First-principles data

Task: estimate the PET-MAD-S 1.6 (machine-learned potential) result for gamma-CuTi (P4/nmm, No. 129) (at 15 GPa).
Answer: cell volume per atom 12.8 A^3/atom
Experimentally, CuTi (P4/nmm) at ambient pressure has a volume of 14.22 Å³/atom (diffraction).

Task: estimate the DFT (r2SCAN) result for OsAs2 (Pnnm, No. 58) (on the lattice of FeAs2).
Answer: theoretical lowest direct bandgap 1.230 eV

Q: What does DFT (PBE) give for ScInAl4N6 (Cm) (-1.5% biaxial strain in the (001) plane)?
A: The average electron effective mass is 0.32 m_e.

Q: What does RPBE give for BeCdSSe (P3m1, No. 156)?
A: The hole effective mass (harmonic mean over directions) is 0.378 m_e, the isotropic shear modulus μ (Hill approximation) is 22.78 GPa, the Young's modulus (Voigt–Reuss–Hill average) is 60.24 GPa, the elastic stiffness constant C11 is 74.76 GPa and the elastic stiffness constant C12 is 39.43 GPa.

Task: estimate the DFT (PBE) result for HfZrMo2N4 (P-6m2) (+1% biaxial strain in the (0001) plane).
Answer: cell volume per atom 11.3 A^3/atom

Task: estimate the DFT (PBE) result for Tb2Ni3Sn9 (Cmcm).
Answer: E_form -0.19 eV/atom

Q: What does DFT (r2SCAN) give for RePtSe4 (P2/m, No. 10)?
A: The theoretical bandgap is 0.00 eV.

Q: What does MACE-MPA-0 (machine-learned potential) give for SnCr3O8 (C2/m, No. 12) (remark: without LO-TO splitting)?
A: The top zone-centre optical mode is 616 cm-1.

Task: estimate the DFT (PBEsol) result for TaNb4N5 (P-6m2).
Answer: E_form -1.38 eV/atom

Q: What does DFT (PBEsol) give for zinc blende CdS (at 8 GPa) (remark: doubtful)?
A: The static dielectric constant ε0 is 8.8.
In experiments on CdS (P63mc) at ambient pressure, the static permittivity is 9.02 (300 K, for shear acoustic mode).

Task: estimate the BLYP result for FeBiLaScO6 (R3, No. 146) (remark: doubtful: it includes the strain energy of another functional's geometry).
Answer: E_form -2.43 eV/atom

Q: What does DFT (r2SCAN) give for ilmenite-type SnMnO3 (-2.25% biaxial strain in the (0001) plane, other dimensions held)?
A: The magnetic moment is 0.00 μB/atom.